Simulation summary

Compound & Symmetry & System & Functional & Remark & Result & lab value \\
\hline
rocksalt ZnO & Fm$\bar{3}$m & -0.5% uniaxial strain along [111] & r2SCAN & without LO-TO splitting & top optical phonon 243 cm⁻¹ & ZnO (P63mc): highest zone-centre phonon 552 cm⁻¹ (the silent B1 mode, at 10 K, by inelastic neutron scattering, on a single crystal) \\
tetragonal V$_{2}$Pt$_{3}$Zn & P4/mmm & - & r2SCAN+SOC & - & calculated band gap 0.00 eV & - \\
tetragonal MgYLa$_{2}$O & P4/mmm & - & r2SCAN & - & energy of formation -1.31 eV per atom & - \\
LaAlO3 & P21/m & - & r2SCAN & - & mean distance from the La site to its 6 nearest neighbours 2.472 Å & - \\
t-HfO$_{2}$ & - & - & AK13 & - & calculated band gap 5.39 eV & HfO2 (monoclinic, P21/c): band gap 5.7 eV \\
hexagonal CeLiGe & P6$_{3}$/mmc & - & PBEsol+SOC & - & calculated band gap 0.00 eV & - \\
orthorhombic Ba$_{2}$Bi$_{3}$ & Immm & +2% biaxial strain in the (001) plane, other dimensions held & HSE06 & - & calculated band gap 0.00 eV & unstrained Ba2Bi3 (Immm): band gap 0 eV (a metal, no gap) \\
triclinic LiCaBO$_{3}$ & P$\bar{1}$ & - & RPA@r2SCAN & - & energy of formation -2.89 eV per atom & - \\
trigonal CdP$_{2}$O$_{6}$ & P$\bar{3}$1m & - & DSH & - & calculated smallest direct gap 8.513 eV & - \\
trigonal ZnS & P3m1 & +1.8% shear strain between [0001] and [1-100] & LC-ωPBE & - & calculated smallest direct gap 8.369 eV & unstrained ZnS (sphalerite, F-43m): band gap 3.6 eV (at Γ) \\
rhombohedral CsLuSeTe & R3m & - & PBEsol & - & elastic constant C13 19.28 GPa; elastic constant C33 73.17 GPa; elastic constant C44 18.21 GPa; Poisson's ratio (Hill average) 0.260; longitudinal speed of sound in a polycrystal 3.064 km/s; transverse speed of sound in a polycrystal 1.744 km/s & - \\
CsLiSeO4 & F-43m & - & LAK & - & mean electron mass 0.57 electron masses & - \\
CdZn2In2O6 & R3m & at 2.5 GPa & LDA+U & - & calculated smallest direct gap 0.680 eV & - \\
rhombohedral Nb$_{2}$V$_{3}$Fe & R$\bar{3}$m & -1.5% biaxial strain in the (0001) plane & PBEsol & - & density of states within about 0.2 eV of the Fermi level 0.959 states/eV per atom; energy relative to the unstrained cell 5.799 meV/atom; mean in-plane stress, positive in tension -4.228 GPa & - \\
Ge5Si3C2 & R3m & - & HSE03 & - & density of states within about 0.2 eV of the Fermi level 0.084 states/eV per atom & - \\
half-Heusler TiPtGe & - & +2% uniaxial strain along [111], other dimensions held & PBEsol & - & energy relative to the unstrained cell 5.339 meV/atom; uniaxial stress, positive in tension 5.361 GPa & - \\